DFT results

According to revPBE, AgInPCl (space group P3m1) (+3% biaxial strain in the (10-10) plane) (remark: without LO-TO splitting) has a top zone-centre optical mode of 303 cm⁻¹.
At the PW91 level, C₃Nb₄Ta₂ (space group P3̄m1) (remark: doubtful: it includes the strain energy of another functional's geometry) shows a formation energy per atom of -0.60 eV per atom.
At the PET-OMAD-S (machine-learned potential) level, Si₈Ti₃Zr (space group Pmm2) shows a formation energy per atom of -0.69 eV per atom.
According to DFT-PBEsol, SnZn3Hf4O12 (space group Im-3) (+2.4% uniaxial strain along [110], other dimensions held) has a mean nearest-neighbour (NN) spacing of 2.093 Å, a shortest O–neighbor distance in the first coordination shell of 2.020 Å and a maximum first-shell O–neighbour separation r_max of 2.098 Å.
At the HSE06@PBE level, PbSiO3 (space group Pm-3m) (+0.8% biaxial strain in the (111) plane) shows a computed direct gap E_g,dir of 4.296 eV.
According to DFT-PBEsol, Pb2SnHfO6 (space group P4/mmm) (remark: doubtful) has a reciprocal of the direction-averaged inverse hole effective mass of 1.624 m₀.
According to PBE+U, Gd3Ni7BP (space group P63/mmc) has a net spin moment of 1.80 Bohr magnetons per atom.
According to PET-OMat-S (machine-learned potential), EuHfKMoO₆ (space group F4̄3m) has an average volume per atom of 13.5 Å^3/atom.
At the DFT (LDA) level, GaBP2 (space group P3m1) (-1% biaxial strain in the (0001) plane) shows a min. optical phonon freq. at Γ (imag. as negative) of 117.5 cm⁻¹.
At the PBE+U level, MnO₁₆P₄V₃ (space group Pm) shows a highest spin moment of any atom of 4.580 μB.
According to PET-MAD-S 1.6 (machine-learned potential), Ag5CuSn2 (space group Pm) has a shear modulus (VRH average) of 21.52 GPa and an E_Hill of 59.42 GPa.
According to DFT-PBEsol, In3P2Sb (space group P3m1) (-1% biaxial strain in the (0001) plane) has an average volume per atom of 27.7 Å^3/atom.
At the DFT-PBEsol level, MoN₂W (space group Pmc2₁) (-0.8% equibiaxial strain in (010)) shows a lattice parameter a of 2.815 Å, a lattice parameter b of 4.969 Å, a lattice constant c of 5.627 Å, a crystal density of 12.99 g/cm³, a mean nearest-neighbour (NN) spacing of 2.140 Å and a shortest W–neighbor distance in the first coordination shell of 2.133 Å.
According to rigid-ion Morse (force field), Al₃O₆Sc (space group Cm) has an average volume per atom of 9.9 Å^3/atom.
According to MACE-MPA-0 (machine-learned potential), Na2CoGaO4 (space group P-3m1) has an average volume per atom of 10.5 Å^3/atom.
According to MACE-MPA-0 (machine-learned potential), GeN₄SiZn₂ (space group P2₁) (-1.5% equibiaxial strain in (001)) has an average volume per atom of 11.0 Å^3/atom.
According to DFT-r2SCAN, GeSn (space group Imm2) ([010] axis strained uniaxially by -1%) has a lattice parameter a of 4.327 Å, a lattice parameter b of 4.291 Å, a lattice constant c of 18.54 Å, a crystal density of 5.539 g/cm³, a mean nearest-neighbour (NN) spacing of 2.611 Å and a shortest Ge–neighbor distance in the first coordination shell of 2.544 Å.
At the DFT-PBEsol level, gamma-trilithium vanadate ([001] axis strained uniaxially by +1.5%) shows an average volume per atom of 10.8 Å^3/atom. Experiment gives unstrained Li3VO4 (Pmn21) a volume of 10.65 Å³/atom (diffraction).
According to PET-MAD-S 1.6+D3(BJ) (machine-learned potential), Al₄S₂SeTe (space group P3m1) has a min. optical phonon freq. at Γ (imag. as negative) of 23.19 cm⁻¹.
At the SevenNet-l3i5 (machine-learned potential) level, CNNbTa (space group P3m1) shows a total-energy difference E − E(ordered Imm2) of -0.226 meV per atom.
According to PET-OMat-S (machine-learned potential), Co₅Ir₃ (space group Cmm2) has a shear modulus (VRH average) of 118.2 GPa, an E_Hill of 286.4 GPa, an isotropic Poisson ratio (VRH) of 0.212, a polycrystalline P-wave velocity of 4.695 km s⁻¹, a v_t (polycrystal) of 2.839 km s⁻¹ and a Debye temperature from elastic constants of 404.4 K.
At the DFT-PBEsol level, γ-Ca2SiO4 (space group Pnma) (+2% biaxial strain in the (100) plane, other dimensions held) shows a reciprocal of the direction-averaged inverse hole effective mass of 3.785 m₀, a strain energy per atom of 7.187 meV per atom and an average in-plane normal stress (+ tensile, − compressive) of 4.391 GPa.
At the DFT (LDA) level, cadmium dichloride (space group R3̄m) (+1% equibiaxial strain in (0001)) shows an average volume per atom of 23.6 Å^3/atom. Experiment gives unstrained CdCl2 (R-3m) a volume of 24.94 Å³/atom (diffraction).
At the DFT-PBE level, Ge₂N₈SiSn₃ (space group Pm) ([100] axis strained uniaxially by +0.75%) shows an average volume per atom of 14.2 Å^3/atom.
According to BLYP, half-Heusler YPdBi (space group F-43m) has a min. optical phonon freq. at Γ (imag. as negative) of 110.1 cm⁻¹.
According to DFT (LDA), WMoSe2Te2 (space group P-6m2) has a m_e* of 0.48 m₀.
At the DFT-PBEsol level, an ultrathin sheet of germanium(II) selenide (+1% equibiaxial in-plane strain) shows a VBM depth below vacuum of 4.46 eV.
According to DFT-PBEsol, FeMnNiPt (space group Pmmm) (remark: doubtful: it includes the strain energy of another functional's geometry) has a formation energy per atom of -0.07 eV per atom.
According to MACE-MPA-0 (machine-learned potential), Mg2ScTa (space group Pmm2) (-2% biaxial strain in the (001) plane) has an average volume per atom of 20.2 Å^3/atom.
According to PET-MAD-S 1.6 (machine-learned potential), AlMg₁₀Tl (space group C2) has a compression modulus of 40 GPa.
At the DFT-r2SCAN level, YLuAl2O6 (space group I-42m) (on the lattice of LaLuAl2O6) (remark: doubtful) shows a reciprocal of the direction-averaged inverse hole effective mass of 1.110 m₀.
According to rev-vdW-DF2, AlB₅N₆ (space group Amm2) has an average volume per atom of 9.8 Å^3/atom.